Simulation summary

## trigonal Au4Cu2Pd3Sb3 in P3m1, trigonal
DFT (r2SCAN) results
volume: 20.4 Å3/atom

## NbSi5C3Ge3 in P3m1, +1.2% biaxial strain in the (0001) plane
DFT (PBE) results
volume: 16.3 Å3/atom

## monoclinic Li2Nb4O11 in C2/m, monoclinic, at 12 GPa
PBE+D3(BJ) results
volume: 11.4 Å3/atom

## hexagonal ZrNbN2 in P-6m2, hexagonal
PET-OMat-S (machine-learned potential) results
volume: 11.5 Å3/atom

## B1 LaTe
DFT (PBEsol) results
volume: 32.6 Å3/atom
experiment: volume 33.11 Å³/atom (diffraction)

## SnSiC2 in P63mc
PET-OMat-S (machine-learned potential) results
volume: 13.4 Å3/atom

## 2H-SiGe
revPBE results
volume: 22.8 Å3/atom

## tetragonal NiO2 in I4/m, tetragonal
DFT (LDA) results
volume: 10.0 Å3/atom

## L10 NiFe, at 6 GPa
DFT (PBEsol) results
volume: 10.5 Å3/atom
experiment: NiFe (P4/mmm) at ambient pressure: volume 11.49 Å³/atom (diffraction)

## Cd6TeS3Se2 in Cm
Stillinger-Weber (force field) results
volume: 27.2 Å3/atom

## trigonal Mg2SSe in P3m1, trigonal
DFT (PBE) results
volume: 24.9 Å3/atom

## filled skutterudite CeFe4P12
PET-OMat-S (machine-learned potential) results
volume: 13.9 Å3/atom

## orthorhombic BiNbTe4 in Imma, orthorhombic, +0.5% isotropic strain within the (010) plane
DFT (r2SCAN) results
volume: 34.8 Å3/atom

## In2GaAs3 in I-4m2, -2.4% biaxial strain in the (001) plane
DFT (LDA) results
volume: 25.0 Å3/atom

## rhombohedral Ti2CSi in R-3m, rhombohedral, +0.8% isotropic strain within the (0001) plane
DFT (PBEsol) results
volume: 12.9 Å3/atom

## Y2Se2HI in Pmm2
PBE+D3(BJ) results
volume: 23.3 Å3/atom